At the DFT (PBEsol) level, Ga1 P3 Sb2 in P-6m2, hexagonal shows an a of 4.503 Å, a c-axis lattice parameter of 8.376 Å, a ρ of 4.585 g/cm3 and an average nearest-neighbor distance of 2.597 Å. According to AM05, Mn3 Sn2 Zr3 in P-6m2, hexagonal (constrained to the Ti3Mn3Sn2 lattice) has a net magnetic moment μ of 0.73 μB/atom. According to CHGNet 0.3.0 (machine-learned potential), Ge1 In4 La3 in I4/mcm, tetragonal ((110) biaxial strain, ε = -0.75%) has a total energy per atom referenced to zero strain of 0.370 meV/atom and a mean biaxial stress (tension positive) of -0.273 GPa. According to Tersoff (force field), Ge9 Si7 in P3m1, trigonal ((10-10) biaxial strain, ε = +1.5%) has a volume per atom of 21.9 Å³ per atom. At the DFT (LDA) level, Cs3ZnBr5 in I4/mcm (-3% biaxial strain in the (001) plane) shows an average electron effective mass of 0.34 mₑ. At the DFT (PBEsol) level, defect chalcopyrite ZnGa2S4 in I-4 shows a calculated band gap E_g of 2.25 eV. At the DFT (PBE) level, Ge4 Pd3 Pt1 in Pm, monoclinic (constrained to the PtNi3Ge4 lattice) shows an electronic DOS in a window of about ±0.2 eV centered on the Fermi energy of 0.254 states/eV per atom. According to DFT (r2SCAN), N3 Nb2 Ta1 in C2/m, monoclinic (P = 10 GPa) has an electronic DOS in a window of about ±0.4 eV centered on the Fermi energy of 0.361 states/eV per atom. At the DFT (LDA) level, Cu3Au-type ZrIr3 shows an electronic DOS in a window of about ±0.2 eV centered on the Fermi energy of 0.659 states/eV per atom and an average v_F of 5.438 10⁵ m/s. According to rSCAN, Li2 Nb1 S6 Ta1 in R3, rhombohedral has a calculated smallest direct gap of 1.125 eV. At the PET-OMat-S (machine-learned potential) level, Al3 Ru1 Ti2 in I-4m2, tetragonal ((001) biaxial strain, ε = +2.4%) shows a total energy per atom referenced to zero strain of 9.465 meV/atom and a mean biaxial stress (tension positive) of 3.869 GPa. At the GW (G0W0@PBE) level, Ga1 In1 O3 in R3c, rhombohedral ((11-20) biaxial strain, ε = +1.6%) shows a calculated smallest direct gap of 2.958 eV. As measured, unstrained Ga1 In1 O3 (β-Ga2O3 type, C2/m) has a band gap of 3.3 eV (approximate). At the DFT (r2SCAN) level, orthorhombic Ca3Mn2O7 in Cmc21, orthorhombic (+1.5% [001] uniaxial strain) shows a directionally averaged hole effective mass (harmonic mean) of 3.125 mₑ, a max. atomic spin moment m_s of 2.770 μ_B, a total energy per atom referenced to zero strain of 1.322 meV/atom and a longitudinal stress in uniaxial tension (+) or compression (−) of 2.765 GPa. At the PET-MAD-S 1.6 (machine-learned potential) level, CoIr2Si6 in P-3m1 (-2% uniaxial strain along [1-100]) shows a volume per atom of 14.4 Å³ per atom. According to optB86b-vdW, a two-dimensional crystal of Mo1 S2 Se2 W1 (biaxially strained in plane by +1.5%) has an ionization energy of 5.68 eV. At the DFT (r2SCAN) level, WC-type NbN shows an electronic DOS in a window of about ±0.2 eV centered on the Fermi energy of 0.084 states/eV per atom, a shear modulus (VRH average) of 226.7 GPa, a VRH Young's modulus of 553.9 GPa, an elastic stiffness c11 of 600.8 GPa, an elastic stiffness c12 of 216.0 GPa and an elastic stiffness c13 of 137.9 GPa. In experiments on NbN (hexagonal epsilon-NbN, P63/mmc), the shear modulus is 200.5 GPa (ceramic, 300 K, ultrasonic interferometry). In experiments on NbN (ε, hexagonal, P63/mmc), the Young's modulus is 480 GPa. According to DFT (PBEsol), Hg3SeTe2 in P-3m1 has an electronic DOS in a window of about ±0.2 eV centered on the Fermi energy of 0.514 states/eV per atom. According to PW91, Cd2 Se1 Te1 in P3m1, trigonal (under biaxial strain of -1.5% in the (11-20) plane, other dimensions fixed) has a calculated smallest direct gap of 0.299 eV. According to DFT (PBEsol), Cr1 S4 Ta1 in Cmmm, orthorhombic (uniaxial ε_[010] = +1.5%, ε_⊥ = 0) has an electronic DOS in a window of about ±0.2 eV centered on the Fermi energy of 0.404 states/eV per atom, an electron spin polarization in an energy window around E_F of 46.09 %, a max. atomic spin moment m_s of 2.439 μ_B, a total energy per atom referenced to zero strain of 2.406 meV/atom and a longitudinal stress in uniaxial tension (+) or compression (−) of 2.895 GPa. At the DFT (r2SCAN) level, Ir1 Ni1 Pt2 Si4 in Pm, monoclinic ((100) biaxial strain, ε = +3%) shows a calculated band gap E_g of 0.00 eV. At the mBJ level, O5 Se2 Y2 Zr2 in I4/mmm, tetragonal (P = 4 GPa) shows a calculated smallest direct gap of 2.276 eV. According to DFT (PBEsol), Al2AsSb in Pmn21 (-4.5% uniaxial strain along [010], other dimensions held) (remark: doubtful) has a directionally averaged hole effective mass (harmonic mean) of 0.311 mₑ. According to DFT (PBEsol), Ga1 N8 Sc1 Y6 in C2/m, monoclinic has a volume per atom of 13.3 Å³ per atom. According to EAM (force field), Fe1 Ni6 Pt1 in P4/mmm, tetragonal has a shear modulus (VRH average) of 70.99 GPa, a VRH Young's modulus of 188.9 GPa, an elastic stiffness c11 of 241.7 GPa, an elastic stiffness c12 of 158.4 GPa, an elastic stiffness c13 of 163.8 GPa and an elastic stiffness c33 of 218.5 GPa. At the PBE+D3(BJ) level, Al1 In1 O3 in P63/mmc, hexagonal shows an average electron effective mass of 0.27 mₑ. According to DFT (PBEsol), Hf1 N2 Nb1 in P4/mmm, tetragonal has an electronic DOS in a window of about ±0.2 eV centered on the Fermi energy of 0.433 states/eV per atom and an average v_F of 8.347 10⁵ m/s. At the MACE-MPA-0 (machine-learned potential) level, EuZnSe2 in R-3m shows an elastic stiffness c11 of 67.33 GPa, an elastic stiffness c12 of 52.21 GPa, an elastic stiffness c13 of 39.44 GPa, an elastic stiffness c33 of 94.00 GPa and an elastic stiffness c44 of 15.76 GPa. According to PBEsol+D3, Ag1 N1 O3 in R3m, rhombohedral has a calculated band gap E_g of 1.46 eV. At the RPBE level, Au1 Cl6 Cs2 Mn1 in P-3m1, trigonal (P = 2 GPa) shows an electronic DOS in a window of about ±0.2 eV centered on the Fermi energy of 0.415 states/eV per atom, an electron spin polarization in an energy window around E_F of 86.21 % and a max. atomic spin moment m_s of 4.116 μ_B. According to rVV10, Br5 Cl1 Fe1 Mg2 in P3m1, trigonal has a net magnetic moment μ of 0.44 μB/atom. According to PET-OMat-S (machine-learned potential), Ge1 Hf1 Si1 Ta1 in Pmn21, orthorhombic has a minimum optical phonon frequency ω_min at the Γ point (imaginary modes negative) of 71.44 cm⁻¹. At the EAM (force field) level, L10 AuCu in P4/mmm, tetragonal ((001) biaxial strain, ε = +2%) shows a volume per atom of 14.4 Å³ per atom. In experiments on unstrained AuCu (P4/mmm), the volume is 14.39 Å³/atom (diffraction).